1. LiUO3 (space group R-3c): hybrid DFT (HSE06) formation energy from the elements -3.27 eV/atom; vs measured: LiUO3 (R3c): formation enthalpy = -3.1555 eV/atom (298.15 K, solution calorimetry)
2. Zn$_{6}$S$_{3}$Se$_{2}$Te (space group R3m, #160): PET-OMat-S (machine-learned potential) formation energy from the elements -0.69 eV/atom
3. La$_{2}$Cu$_{2}$Au$_{3}$ (space group C2/m, #12), at 3 GPa: WC average DOS within approximately ±0.2 eV of the Fermi level 0.593 states/eV per atom
4. Ru2CuNiAl4 (space group P4mm): hybrid DFT (HSE06) lowest zone-centre optic mode frequency (negative when imaginary) 98.37 cm^-1
5. Ba$_{2}$MnNiAs$_{2}$N (space group P1, #1), ↑↑↓ spin order: DFT-PBEsol average DOS within approximately ±0.4 eV of the Fermi level 0.516 states/eV per atom, spin polarization ratio near the Fermi energy 3.02 %, maximum atom-resolved spin moment 1.189 μ_B, ΔE vs. the calculation with initially parallel spins 26.02 meV per Mn atom
6. SrNiO$_{3}$ (space group P6$_{3}$mc, #186): PET-MAD-S 1.6 (machine-learned potential) mean atomic volume 12.0 Å^3/atom
7. BaGe$_{3}$O$_{4}$ (space group P$\bar{6}$2c, #190), (10$\bar{1}$0) in-plane biaxial strain of +0.8%: hybrid DFT (HSE06) computed band gap 3.13 eV
8. NbPt$_{3}$ (space group I4/mmm, #139), (001) in-plane biaxial strain of -1.2%: vdW-DF3-opt1 (remark: doubtful: the average over energy may be far from the value at the Fermi level itself, and can even change the other way) average DOS within approximately ±0.2 eV of the Fermi level 0.533 states/eV per atom
9. SrPb$_{2}$Se$_{3}$ (space group Immm, #71): revTPSS hole conductivity effective mass (directional harmonic mean) 0.267 m₀
10. Mg$_{5}$FeS$_{6}$ (space group C2/m, #12): TASK magnetic moment 0.33 μB/atom
11. Mg2C3 (space group Pnnm), at 12 GPa: DFT-PBEsol optical absorption threshold at 10 per micron 3.022 eV, power reflection coefficient at 589 nm 24.02 %, n(589 nm) 2.923, optical extinction coefficient at a wavelength of 589 nm 0.000, n(193 nm) 1.633, optical extinction coefficient at a wavelength of 193 nm 0.825
12. Si$_{3}$GeC$_{4}$ (space group Amm2, #38): GLLB-SC computed minimum direct band gap 4.017 eV
13. V$_{5}$CrRu$_{4}$ (space group P4/mmm, #123): DFT-PBEsol average DOS within approximately ±0.2 eV of the Fermi level 1.177 states/eV per atom, shear modulus (VRH average) 102.0 GPa, VRH Young's modulus 271.8 GPa, elastic stiffness c11 411.2 GPa, elastic stiffness c12 194.7 GPa, elastic stiffness c13 205.6 GPa
14. IrAlO4 (space group I41md), +1% uniaxial strain along [110]: DFT (r2SCAN) mean atomic volume 9.8 Å^3/atom
15. LiAg2VS3Se (space group Cm): PET-OMAD-S (machine-learned potential) mean atomic volume 25.7 Å^3/atom
16. MgCu2GeTe4 (space group Amm2): TM (remark: doubtful: it includes the strain energy of another functional's geometry) total energy with respect to the I$\bar{4}$2m-ordered phase 56.66 meV/atom
17. HfIr5Al4 (space group P4/mmm), +2.25% uniaxial strain along [001]: hybrid DFT (HSE06) average DOS within approximately ±0.2 eV of the Fermi level 0.120 states/eV per atom
18. MnRh5Cu2 (space group I4/mmm), +1.6% biaxial strain in the (100) plane: PET-OMat-S (machine-learned potential) mean atomic volume 13.6 Å^3/atom
19. Ba3W2O9 (space group R-3m), at 1.5 GPa: DFT (r2SCAN) mean atomic volume 14.1 Å^3/atom; vs measured: Ba3W2O9 (R-3c) at ambient pressure: volume = 14.80 Å³/atom (diffraction)
20. Sn$_{4}$CSi$_{3}$ (space group Amm2, #38): DFT (r2SCAN) longest C bond length in the first coordination shell 2.385 angstrom
21. Hf5Pd (space group Cmmm): DFT-PBEsol average DOS within approximately ±0.2 eV of the Fermi level 1.186 states/eV per atom
22. Sc$_{2}$S$_{2}$Se (space group R$\bar{3}$m, #166): SCAN hole conductivity effective mass (directional harmonic mean) 0.941 m₀
23. MgHg$_{2}$ZnTe$_{4}$ (space group Pmm2, #25), uniaxial strain ε = -3% along [001]: optB88-vdW strain-induced change in total energy 1.851 meV/atom, uniaxial stress (+ tensile, − compressive) -0.524 GPa
24. Ti$_{5}$VAlC$_{3}$ (space group R3m, #160): DFT-PBEsol lattice parameter a 3.004 angstrom, cell parameter along the c axis 48.43 angstrom, density 4.651 g/cc, mean nearest-neighbour distance 2.232 angstrom, shortest Ti–X distance (X in the first shell) 2.046 angstrom, longest Ti bond length in the first coordination shell 2.167 angstrom